1. alpha-germanium monoselenide, 2D sheet, 2 layers: HSE06 calculated minimum vertical band gap 1.524 eV; vs observed: GeSe (Pnma): smallest direct gap 1.52 eV (nanostructure, 4 layers, diffuse reflectance)
2. BaSr3Pb4 (Cm): PET-OMat-S (machine-learned potential) speed of sound (shear waves, polycrystal) 1.419 km/s, θD from the mean sound velocity 139.0 K
3. Ni₂MnFe (P4/mmm): PET-OMat-S (machine-learned potential) heat of formation -0.03 eV per atom
4. InAl₄ (I4/mmm): PBE density of electronic states g(E) within roughly 0.2 eV on either side of the Fermi level 0.436 states/eV per atom
5. Pd₅PtGe₃ (Amm2): PBEsol volume 14.9 Å³/atom
6. ScB₂AlN₄ (P3m1): r2SCAN calculated energy gap 2.32 eV
7. WMoSSe₃ (P3m1), neutral point defect V_{Se} (site 2 of 3), 24-atom cell, from the pure elements: PBE+D3(BJ) defect formation enthalpy ΔHf 3.12 eV
8. cubic diamond (carbon), (110) surface plane, 5.0 Å film, hydrogen-capped: HSE06@PBE calculated minimum vertical band gap 3.184 eV; vs observed: bulk C (diamond, Fd-3m): smallest direct gap 7.3 eV (Γ25'v to Γ15c)
9. In₂AlP₂Sb (100) (I4mm), 3.7 Å film: PBE (remark: doubtful) density of electronic states g(E) within roughly 0.2 eV on either side of the Fermi level 0.333 states/eV per atom
10. NbAsO₅ (niobium oxide arsenate) (P4/nmm), point defect Mo_{As}, 1 in 4: PBEsol substitution energy -1.89 eV
11. AgAu₁₁In₂Sn₂ (I4/mmm): PBEsol volume 18.2 Å³/atom
12. PtCoCu₄Ni₂ (P4/mmm): r2SCAN+rVV10 density of electronic states g(E) within roughly 0.4 eV on either side of the Fermi level 0.772 states/eV per atom, spin polarization around the Fermi energy -40.76 %, largest on-site spin moment 2.120 μB
13. NbTiN₂ (P3m1), point defect C_{N} (next to 1 Nb and 3 Ti), 5.56% C: PBEsol density of electronic states g(E) within roughly 0.4 eV on either side of the Fermi level 0.533 states/eV per atom
14. Mg₆CuSb (Amm2), neutral point defect V_{Cu}, 32-atom cell: PBEsol density of electronic states g(E) within roughly 0.4 eV on either side of the Fermi level 0.374 states/eV per atom
15. TaS₂ (tantalum(IV) sulfide) (R-3m): MS2 (remark: doubtful: it includes the strain energy of another functional's geometry) heat of formation -1.06 eV per atom; vs observed: TaS2 (phase not stated): formation enthalpy -1.22 eV/atom (298 K)
16. In₂Ga₂Se₃Te (P3m1), point defect Mn_{In} (site 1 of 2), 1 in 8: rSCAN largest on-site spin moment 4.024 μB